Calculated properties

Calculations on barium telluride (BaTe) (Cmcm) with DFT-PBE yield a net spin moment of 0.00 μB per atom.
Calculations on KFeAs (P4/nmm) with DFT-PBE yield an enthalpy of formation of -0.28 eV per atom.
With DFT (r2SCAN), we obtain for Ruddlesden-Popper Sr2TiO4 (I4/mmm) an atomic volume of 13.6 Å³/atom. As measured, it has a volume of 13.58 Å³/atom (diffraction).
With DFT (r2SCAN), we obtain for cupric chloride (CuCl2) (P21/c) a degree of spin polarisation of a current flowing in the best direction of 0.0 %, a largest altermagnetic splitting between spin-up and spin-down bands of 0.00 eV, an average altermagnetic spin splitting of 0.000 eV and an energy by which the lowest altermagnetic ordering is favored over its best non-AM competitor of -24.3 meV per magnetic atom.
Calculations on Na2SnTaN3 (P63mc) with DFT (r2SCAN) yield an atomic volume of 14.0 Å³/atom.
Calculations on LiBa2ReN4 (P21/m) with DFT (r2SCAN) yield a net spin moment of 0.00 μB per atom.
With DFT-PBE, we obtain for Ba2Lu2O4Te (P-1) an atomic volume of 22.4 Å³/atom.
Calculations on Na4TeO5 (I4) (start: HSE06) with G0W0 from HSE06 yield a minimum direct G0W0 band gap (HSE06 starting point) of 5.52 eV and a difference between the lowest direct and fundamental band gaps (E_dir − Eg) from G₀W₀ on top of HSE06 of 0.31 eV.
With DFT (r2SCAN), we obtain for EuPdSn2 (Cmcm) an atomic volume of 24.2 Å³/atom.
With DFT (r2SCAN), we obtain for sodium trifluorostannate (NaSnF3) (R3c) an ion-clamped dielectric constant (r²SCAN) of 2.59.
With hybrid DFT (HSE06), we obtain for YCuTeSe (P3m1) a calculated Eg (direct) of 2.50 eV.
With hybrid DFT (HSE06), we obtain for GaCrVO4 (Imma) an Eg (HSE06) of 1.71 eV.
Calculations on CsOH·2H2O (P4mm) with DFT (r2SCAN) yield a mass density of 3.06 g/cm^3, a formation energy ΔEcp relative to the most competing phases of 5 meV per atom and an atomization energy per atom of 3.54 eV per atom.
With DFT (r2SCAN), we obtain for W2MnFe (P4/mmm) a net spin moment of 0.88 μB per atom.
Calculations on KOsO2F2 (C2221) with r2SCAN+rVV10 yield a calculated Eg (direct) of 0.21 eV.
With hybrid DFT (HSE06), we obtain for La2Se2S (Pnma) an enthalpy of formation of -2.34 eV per atom.